| compound | space group | case | theory | remark | result | experiment |
|---|---|---|---|---|---|---|
| TiPtSi (titanium platinum silicide) | Pnma | neutral Si_Ti defect, 24-atom cell, from the pure elements | MACE-MPA-0 (machine-learned potential) | - | defect formation energy 3.28 eV | - |
| BiSbTe3 | C2/m | sheet, 2 layers | rev-vdW-DF2 | - | calculated smallest direct gap 0.484 eV | - |
| GeN4Si2 | P21/m | - | HSE06@PBE | - | calculated band gap 5.00 eV | - |
| wurtzite zinc sulfide | - | (11-20) surface, 7.6 Å film | PBE+D3(BJ) | - | electron affinity 3.43 eV | ZnS (phase not stated): electron affinity = 3.9 eV (300 K) |
| ordered Ge0.375Si0.625 | Cm | - | SCAN | - | mean electron mass 0.26 electron masses | - |
| BiSbSeTe2 | C2/m | 2D sheet, 1 layer | PBE+D3(BJ) | - | mean distance to the nearest neighbour 2.997 Å; height between the outermost atoms 7.220 Å; lattice constant a 4.217 Å; lattice constant b 7.319 Å | - |
| alpha-SnO | P4/nmm | neutral Sn vacancy, under -0.75% of biaxial strain in the (001) plane, 32-atom cell | PBE+D3(BJ) | - | mean outward shift of the defect site's first shell of neighbours 0.182 Å; largest shift of a host atom 0.182 Å | - |
| KO4Cl | - | (001) film, about 7 Å thick | DFT (LDA) | - | ionization potential 7.50 eV | - |
| intermetallic BaGa3Sn2 | P-3m1 | - | DFT (r2SCAN) | - | volume 26.2 Å³ per atom | - |
| LuAuGe (lutetium gold germanide) | P63mc | (11-20) surface, 8.9 Å film | DFT (r2SCAN) | doubtful | density of states within about 0.2 eV of the Fermi level 0.197 states/eV per atom | - |
| Bi2SeTe2 | R-3m | 2D sheet, 1 layer | DFT (LDA) | - | cleavage energy 0.27 J/m² | - |
| wurtzite boron nitride | - | (11-20) surface, 5.1 Å film | GLLB-SC | - | calculated band gap 6.77 eV | bulk BN (hexagonal, P63/mmc): band gap = 6.4 eV (approximate) |
| lanthanum niobate | I41/a | - | HSE06@PBE | - | calculated band gap 6.16 eV | LaNbO4 (C2/c): optical gap = 4.35 eV (from a fit that allows for excitons, at an unstated temperature, by diffuse reflectance, on a powder) |
| DyNiSb (dysprosium nickel antimonide) | F-43m | (1 1 0) surface, 4.4 Å film | DFT-PBEsol | - | density of states within about 0.2 eV of the Fermi level 2.522 states/eV per atom; spin polarisation near the Fermi level -82.55 %; largest spin moment on one atom 4.568 μB | - |
| beta-InSe | P63/mmc | sheet, 1 layer | PET-MAD-S 1.6+D3(BJ) (machine-learned potential) | - | cleavage energy 0.30 J/m² | - |
| CCrTe | Pmn21 | (1 0 0) surface, 8.5 Å film | AM05 | - | density of states within about 0.2 eV of the Fermi level 0.394 states/eV per atom; spin polarisation near the Fermi level 72.21 %; largest spin moment on one atom 2.216 μB | - |
| intermetallic FeCoNiPt | Imm2 | - | DFT-PBEsol | - | density 12.85 g/cm³; mean distance to the nearest neighbour 2.510 Å; lattice constant a 3.565 Å; lattice constant b 3.641 Å; lattice constant c 14.67 Å; mean distance from Ni to its 12 nearest neighbours 2.595 Å | - |
| TiMoGe2 (titanium molybdenum germanide) | P-6m2 | (0 1 0) surface, 4.5 Å film | DFT-PBE | - | work function 3.78 eV | - |
| CGeSi2 | P3m1 | (11-20) surface, 3.4 Å film | DFT-PBE | - | work function 4.40 eV | - |
| lithium thiogallate | I-42d | (1 1 0) surface, 6.0 Å film | optB88-vdW | doubtful: it includes the strain energy of another functional's geometry | surface energy 0.68 J/m² | - |
| YNbO4 | P2/c | - | SevenNet-0 (machine-learned potential) | - | bulk modulus 134 GPa | - |
| Br3CsI3KS | R3m | - | PBE0@PBE | - | calculated band gap 2.23 eV | - |
| NOScV | R3m | (11-20) surface, 9.0 Å film | DFT-PBEsol | doubtful | density of states within about 0.2 eV of the Fermi level 0.634 states/eV per atom | - |
| ordered Sn0.5Si2Ge1.5C | Cm | (0 1 0) surface, 3.6 Å film | DFT-PBEsol | - | mean distance to the nearest neighbour 1.990 Å; distance between the film's outermost nuclei 3.122 Å; shortest distance between two atoms 1.779 Å | - |